Calculated properties

When Co₄Si₃ [Im3̄m, No. 229] is calculated with r²SCAN (remark: the magnetic order is undecided), the magnetization M is 0.00 μB per atom.
We ran AMSET (on r2SCAN's bands) on AgZn₂InSe₄ [I4̄, No. 82] (light: sun, lifetime: 1, gap: HSE06, bands: semilocal) and found that its electron mobility (μ_e) of the cell's absorber is 694.2 cm²/(V s) and its μ_h in the photovoltaic cell is 41.6 cm²/(V s).
When K4(SeS)(CO3) [P3m1] is calculated with an optimally tuned hybrid (PBE-based), the tuned SR EXX fraction is 47.5 % and the spread Ω of the Wannier function used in the optimal tuning is 4.03 Å².
We ran r²SCAN on Ba2Mn2Ni5ZnGe2As2 [I4/mmm] and found that its ρ_calc is 6.61 g/cc, its energy relative to competing phases is 84 meV atom⁻¹, its atomisation energy per atom is 4.01 eV/atom and its total DOS at the Fermi energy is 0.59 per eV per atom.
We ran diffusion Monte Carlo on cohesion (with LDA's fixed nodes, against r2SCAN) on Ca3SiO5 [P63mc] and found that its DMC correction to the cohesive energy is -0.05 eV/atom.
When ErFe₃N₄ [P2₁, No. 4] is calculated with r²SCAN, the ρ_calc is 6.62 g/cc and the energy relative to competing phases is 80 meV atom⁻¹.
We ran r2SCAN+DMFT at 600 K with a fixed double counting, paramagnetic on MnAl2Ge2 [P-3m1] (double counting: fixed, bands: r2scan, kelvin: 600) and found that its DMFT spectral gap in the paramagnetic state is 0.0 eV, its DMFT long-time local moment along one axis in the paramagnetic state, maximum over sites is 3.94 μB and its highest DMFT-calculated instantaneous local moment along the quantization axis is 4.03 μB.
When BaVO3 [R-3m] is calculated with r²SCAN, the modulus of elasticity in shear is 61 GPa and the Young's modulus is 157 GPa.
We ran r2SCAN+U on Li₈Mn₃Ge₄O₁₅ [P1, No. 1] and found that its calculated lowest direct bandgap is 1.75 eV.
We ran r2SCAN+rVV10 on CrRuO₅ [P1̄, No. 2] and found that its V/N is 11.8 Å^3/atom.
We ran r2SCAN+rVV10 on TiGe₃N₅ [Pnma, No. 62] and found that its ρ_calc is 4.29 g/cc, its energy relative to competing phases is 95 meV atom⁻¹ and its atomisation energy per atom is 5.10 eV/atom.
We ran r²SCAN on Cr₃Ni₂C [P4₁32, No. 213] and found that its modulus of elasticity in shear is 99 GPa and its Young's modulus is 245 GPa.
When Al₂SnAs₂ [P2₁/c, No. 14] is calculated with r2SCAN+rVV10, the ρ_calc is 4.44 g/cc, the energy relative to competing phases is 65 meV atom⁻¹, the atomisation energy per atom is 3.84 eV/atom and the total DOS at the Fermi energy is 0.10 per eV per atom.
We ran GGA-PBEsol on anti-NiAs-type RhB and found that its magnetization M is 0.00 μB per atom.
We ran r²SCAN on A-site-ordered perovskite BaLaCo2O6 [P4/mmm] and found that its magnetization M is 0.47 μB per atom. Experimentally, BaLaCo2O6 (P4/mmm) has a saturation moment per atom of 0.4 μB (5 K, SQUID magnetometry).
When Pd₂VO₆ [P4₂/mnm, No. 136] is calculated with HSE, the calculated VBM–CBM gap is 1.25 eV.
We ran r²SCAN on Sr₃NiPt₅ [Imma, No. 74] and found that its ΔH_f is -0.82 eV/atom.
When LiTmTa₅ [P4mm, No. 99] is calculated with r²SCAN, the ρ_calc is 12.92 g/cc, the energy relative to competing phases is 140 meV atom⁻¹ and the total DOS at the Fermi energy is 1.10 per eV per atom.
We ran r2SCAN+rVV10 on Ni₃In₂Bi₅ [I4/mmm, No. 139] and found that its ΔH_f is 0.13 eV/atom.
We ran r2SCAN+rVV10 on La2VTe5 [P-1] and found that its V/N is 29.8 Å^3/atom.
When NiFe₂SiO₆ [Cmcm, No. 63] is calculated with r2SCAN+U, the magnetization M is 0.00 μB per atom.
When the (105) surface of Ga2Ge2Te [I41/amd] is calculated with r²SCAN, the surface energy per unit area is 0.78 J m⁻².
We ran r²SCAN on Li₁₃Ti₁₅C₁₃₅ [Cmmm, No. 65] and found that its ρ_calc is 2.65 g/cc, its energy relative to competing phases is 32 meV atom⁻¹, its atomisation energy per atom is 7.03 eV/atom and its total DOS at the Fermi energy is 0.15 per eV per atom.
When AlB₂O₄(OH) [P2₁/c, No. 14] is calculated with r²SCAN, the magnetization M is 0.00 μB per atom.
We ran r2SCAN+rVV10 on the (2 1 0) surface plane of HgBeTe₂ [Pna2₁, No. 33] and found that its E_vac − E_VBM is 5.37 eV.
When Zn₂OTe [Pna2₁, No. 33] is calculated with r2SCAN+rVV10, the V/N is 18.3 Å^3/atom.
We ran r²SCAN on PrZn3WN5 [P21] and found that its V/N is 13.5 Å^3/atom.
When Cu₂PtZrO₅ [C2, No. 5] is calculated with r²SCAN, the ρ_calc is 6.66 g/cc and the atomisation energy per atom is 5.19 eV/atom.
We ran HSE on Mg₂FeH₆ [Fm3̄m, No. 225] and found that its calculated lowest direct bandgap is 4.25 eV.
When VCo₃Ni₄ [I4/mmm, No. 139] is calculated with r²SCAN, the maximum on-site magnetic moment is 2.15 μB, the saturation magnetization is 0.74 T and the absolute value of the spin polarization at E_F is 78 %.
When K₃Mg₃Co₅Te₄O₂₄ [P312, No. 149] (non-spin-polarized) is calculated with r2SCAN+rVV10, the ΔH_f is -1.63 eV/atom.
We ran G0W0 with spin-orbit coupling on ordered Ga₀.₂₅Al₀.₇₅N [Pm, No. 6] and found that its calculated VBM–CBM gap is 5.56 eV. In experiments on Ga0.25Al0.75N (alloy, wurtzite, P63mc), the band gap is 5.25 eV (film, 300 K, deep-UV photoluminescence).